Formula & Space group & System & Theory & Remark & Volume [A^3/atom] & measured \\
\hline
In$_{4}$Te$_{3}$N & Pm$\bar{3}$m & - & DFT-PBEsol & - & 25.9 & - \\
InGaAlSb$_{3}$ & Cm & - & DFT (LDA) & - & 29.7 & - \\
CaMgGe & Pnma & - & DFT (LDA) & - & 21.9 & - \\
TaNbPdNi & P4mm & - & DFT-PBEsol & - & 15.1 & - \\
Hf$_{3}$BN & R3m & - & MACE-MPA-0 (machine-learned potential) & - & 15.1 & - \\
Cu2AlBS4 & I-4 & +0.8% biaxial strain in the (001) plane & DFT-HSE06 & - & 16.5 & - \\
MgMoN2 & P63/mmc & +4.5% biaxial strain in the (10-10) plane & DFT-PBEsol & - & 10.2 & unstrained MgMoN2 (P63/mmc): volume 9.68 Å³/atom (298 K, diffraction) \\
LaCuO3 & R-3c & - & MACE-MPA-0 (machine-learned potential) & - & 11.8 & volume 11.54 Å³/atom (diffraction) \\
In$_{5}$GaAsPSb$_{4}$ & Cm & - & DFT-PBEsol & - & 30.8 & - \\
Ti2PdAl3 & R-3m & - & EAM (force field) & doubtful: it relaxed to a cell whose proportions differ from the given one's by over 8% & 17.0 & - \\
In2Al2N3As & Cmm2 & at 3 GPa & PBEsol+D3 & - & 14.8 & - \\
HfRh2Cu & P4/mmm & - & DFT-PBEsol & - & 14.4 & - \\
HfAuAl & F$\bar{4}$3m & - & DFT-r2SCAN & doubtful: two programs disagree under PBEsol & 20.2 & - \\
BaCaAg2AsP & C2/m & - & DFT-HSE06 & - & 24.2 & - \\
β-CdP$_{2}$ & P4$_{3}$2$_{1}$2 & - & r2SCAN+D3(BJ) & - & 23.0 & volume 23.04 Å³/atom (diffraction) \\
Nb$_{3}$Au & Pm$\bar{3}$n & - & PET-OMat-S (machine-learned potential) & - & 18.0 & volume 17.66 Å³/atom (diffraction) \\
In$_{3}$PTe$_{2}$ & I4/mmm & - & DFT-PBEsol & - & 26.1 & - \\
L-Mg$_{2}$NF & - & under an applied pressure of 10 GPa & DFT-PBEsol & - & 10.1 & Mg2NF (I41/amd) at ambient pressure: volume 11.00 Å³/atom (diffraction) \\
BaTiO$_{3}$ & R$\bar{3}$ & - & DFT-r2SCAN & - & 14.4 & BaTiO3 (R3m): volume 12.83 Å³/atom (diffraction) \\
CoIrGe$_{2}$ & Pmn2$_{1}$ & [010] axis strained uniaxially by +2% & PET-MAD-S 1.6 (machine-learned potential) & - & 14.5 & - \\
SrGa$_{3}$Al & I4mm & - & WC & - & 21.1 & - \\
Mg$_{3}$Pd$_{2}$In & P4/mmm & - & DFT-PBEsol & - & 17.7 & - \\
Sc$_{2}$Ni$_{2}$Pb & Immm & - & vdW-DF2 & - & 19.3 & - \\
WAgNi4 & F-43m & - & DFT-HSE06 & - & 12.0 & - \\
CuMg2AlS4 & I-4 & - & B3PW91 & - & 20.7 & - \\
K$_{4}$BeP$_{2}$ & R$\bar{3}$m & - & DFT (LDA) & - & 29.5 & volume 32.36 Å³/atom (diffraction) \\
KAlSbH & R3m & +1% (0001) biaxial strain & DFT-r2SCAN & - & 26.6 & - \\
MgHgZn2Te4 & P-4m2 & - & DFT-r2SCAN & - & 31.5 & - \\
AuFeO$_{2}$ & R$\bar{3}$m & - & BEEF-vdW & - & 13.0 & - \\
WTiZrSnS$_{8}$ & P$\bar{1}$ & - & r2SCAN+D3(BJ)-ATM & - & 21.6 & - \\
MgPb$_{3}$SnTe$_{5}$ & R3m & - & PET-OMAD-S (machine-learned potential) & - & 31.4 & - \\
V2CN & P3m1 & - & PET-MAD-S 1.6 (machine-learned potential) & - & 8.8 & - \\